Co2BeB (P-6m2), (11-20) surface
functional: DFT (r2SCAN)
surface energy σ: 2.0 J m-2

CsFeO₂ (C2, no. 5)
functional: r²SCAN+U
net magnetization: 0.0 μB/atom

Ir2WO6 (P2/c)
functional: B3LYP
theoretical direct band gap: 1.20 eV
crystallographic density Dx: 10.94 g/cm^3
energy above the convex hull of competing phases: 68 meV atom⁻¹

Y₂TiAl (P3, no. 143)
functional: DFT (r2SCAN)
crystallographic density Dx: 4.32 g/cm^3
energy above the convex hull of competing phases: 121 meV atom⁻¹
cohesive energy Ec: 4.27 eV atom⁻¹
DOS at EF: 0.91 per eV per atom

Pr₂Cd₃Sb₄ (I4/mmm, no. 139)
functional: r²SCAN+rVV10
volume: 31 Å^3/atom

KBa₃PbBi (Pmc2₁, no. 26)
functional: r²SCAN+rVV10
volume: 44 Å^3/atom

KMn2AsTe (I4mm)
functional: r²SCAN+rVV10
volume: 26 Å^3/atom

Ta3Ir3Bi2 (P-1)
functional: r²SCAN+rVV10
volume: 21 Å^3/atom

Co₃Se₄ (C2/m, no. 12)
functional: DFT (PBEsol)
modulus of rigidity: 52 GPa
Young's modulus: 135 GPa

Na₂ZrI₆ (P3̄1m, no. 162)
functional: r²SCAN+rVV10
formation energy from the elements: -1.2 eV atom⁻¹

ordered Mg₀.₅Zn₀.₅O (Pmc2₁, no. 26)
functional: hybrid DFT (HSE06)
theoretical direct band gap: 3.86 eV
measured: Mg0.5Zn0.5O (alloy, P63mc): band gap = 4.5 eV (film)

CuTi2SbO6 (Pbca)
functional: r²SCAN+rVV10
formation energy from the elements: -2.4 eV atom⁻¹

SiO2 (I4/m)
functional: DFT (r2SCAN)
bulk modulus K: 195 GPa
measured: SiO2 (P42/mnm): bulk modulus = 300 GPa (polycrystal, ultrasonic velocities and Archimedes density)

triclinic NaCuF₃
functional: hybrid DFT (HSE06)
theoretical band gap: 4.6 eV

Mo₂Fe₂SiAs (Pmc2₁, no. 26), double counting: fixed, bands: r2scan, kelvin: 600
functional: r²SCAN+DMFT at 600 K with a fixed double counting
magnetic-ion contribution to the states at the poorer edge of the DMFT gap (0 if there is no gap or a wide band sets it): 0.00 %

Li₈V₅S₁₄ (P2₁/m, no. 11)
functional: DFT (r2SCAN)
volume: 16 Å^3/atom

SrAgAl (P6₃/mmc, no. 194)
functional: DFT (r2SCAN)
formation energy from the elements: -0.2 eV atom⁻¹

La₃TiO₆ (Cmc2₁, no. 36)
functional: a test of r²SCAN+U's magnetic order (no splitting calculated)
remark: not an altermagnet
average altermagnetic spin splitting (HSE06): 0.000 eV

LiMg₈Mn₂ScV₃O₁₅ (P1, no. 1)
functional: r²SCAN+U
remark: the magnetic order is undecided
highest magnetic moment on any atom: 4.20 μB
μ0M: 0.12 T
ferromagnetic stabilization energy relative to the lowest competing magnetic order: -165 meV per magnetic atom

Be₄Ni₃Al₅O₁₆ (P1, no. 1)
functional: hybrid DFT (HSE06)
formation energy from the elements: -2.5 eV atom⁻¹

perovskite ScVO₃
functional: r²SCANh
volume: 10 Å^3/atom

MnGaSi (Pmma, no. 51)
functional: DFT (r2SCAN)
net magnetization: 0.7 μB/atom

ZrV₂S₅ (P1̄, no. 2)
functional: r²SCAN+rVV10
volume: 19 Å^3/atom

TcRu3 (Pmmn)
functional: DFT (r2SCAN)
formation energy from the elements: -0.1 eV atom⁻¹